Computed values

crystal	space group	case	theory	remark	result	measured
GaAl2N3	#156	at 3 GPa	PET-OMAD-S (machine-learned potential)	-	orientation-averaged phonon thermal conductivity at 300 K 140.5 W/mK; in-plane (⊥ c) lattice thermal conductivity at 300 K 165.7 W/mK; κ_ph ∥ c at 300 K 90.27 W/mK; direction-averaged lattice contribution to the thermal conductivity at 300 K with every element isotopically pure 148.4 W/mK	-
WGe2	I4/mmm	+0.75% uniaxial strain along [100]	optB88-vdW	-	DOS within ~0.2 eV of E_F 0.314 states/eV per atom; mean carrier speed at the Fermi energy 4.422 10⁵ m/s; strain energy 0.694 meV per atom; σ_uniaxial (tensile > 0) 1.897 GPa	-
YAP (yttrium monoaluminate)	-	-	BEEF-vdW	-	calculated E_gap 5.70 eV	-
NaCa2PO	#123	-	PBEsol	-	enthalpy of formation -1.65 eV/atom	-
MgCdZn2Te4	#111	-	r2SCAN	-	calculated direct gap E_g,dir 1.764 eV	-
ZrTiPtSe6	#156	-	rVV10	-	C33 42.78 GPa; C44 14.41 GPa; VRH Poisson's ratio 0.254	-
ScZr2N	#65	-	PBEsol	-	lowest Γ-point phonon frequency excluding acoustic modes (imaginary reported as negative) 153.3 cm⁻¹; electron-phonon coupling parameter 0.376; electronic MFP λ_e (T = 300 K) 5.599 nm	-
Al2Se2S	#8	fixed Ga2Se2S cell	r²SCAN+D3(BJ)	-	calculated E_gap 2.60 eV	-
Li2PbCl4	#12	-	PBEsol	without LO-TO splitting	highest-frequency Γ mode without LO–TO splitting 385 cm⁻¹	-
MgSc2Zn	#99	-	HSE06	-	volume per atom 21.4 Å3/atom	-
Ta3ZrN4	P-6m2	on the lattice of Ta3NbN4	rev-vdW-DF2	-	DOS within ~0.2 eV of E_F 0.269 states/eV per atom	-
InGaAlN3	Cm	+0.8% biaxial strain in the (010) plane	HSE06	-	calculated direct gap E_g,dir 2.308 eV	-
TiPtGe	#194	-	SCAN+rVV10	doubtful	DOS within ~0.2 eV of E_F 0.622 states/eV per atom	-
Ga3Al2As4Sb	#160	-	PET-OMat-S+D3(BJ) (machine-learned potential)	-	Voigt–Reuss–Hill shear modulus 35.90 GPa; modulus of elasticity (Hill average) 90.42 GPa; C11 114.5 GPa; C12 37.31 GPa; C13 32.65 GPa; C33 129.6 GPa	-
Cu2Ge	#189	-	HSE06	doubtful: it includes the strain energy of another functional's geometry	enthalpy of formation 0.05 eV/atom	-
Ca2PtAu3	R-3m	-	PET-OMat-S (machine-learned potential)	without LO-TO splitting	highest-frequency Γ mode without LO–TO splitting 192 cm⁻¹	-
ZnAg2TiS4	#82	-	r2SCAN	-	crystallographic density D_x 4.353 g/cm³; mean distance to the closest neighbouring atom 2.354 Å; lattice parameter along the a axis 5.711 Å; c 10.69 Å; average distance from the Zn site to its 4 nearest neighbors 2.328 Å	-
Cu2Sn3	#164	-	AM05	-	enthalpy of formation 0.07 eV/atom	-
LuSbBr6	#5	-	r²SCAN+D3(BJ)	-	enthalpy of formation -1.58 eV/atom	-
Li2Ag2TiSe4	#21	-	r²SCAN+rVV10	-	harmonic average of the effective mass of holes over crystal directions 0.637 m₀	-
scheelite-type BaMoO4	I41/a	-	TPSSh	-	calculated E_gap 5.11 eV	optical gap = 4.43 eV (at an unstated temperature, by optical absorption, on a single crystal)
CaLu2SnO6	R3	-	r2SCAN	-	static k value 12.2	-
TiSi2-type RuAl2	-	at 2 GPa	PBEsol	-	Voigt–Reuss–Hill shear modulus 113.5 GPa; modulus of elasticity (Hill average) 283.7 GPa; VRH Poisson's ratio 0.249; longitudinal sound velocity v_l (polycrystalline) 7.330 km/s; transverse wave speed c_T in a polycrystalline solid 4.235 km/s; Debye temperature from elastic constants 587.0 K	RuAl2 (orthorhombic TiSi2 type, Fddd) at ambient pressure: Debye temperature = 520 K (ceramic, from elastic constants, ultrasonic pulse echo)
TiPdIn	#194	fixed TiPdAl cell	r2SCAN	-	mean distance to the closest neighbouring atom 2.600 Å; average distance from the In site to its 11 nearest neighbors 2.763 Å	-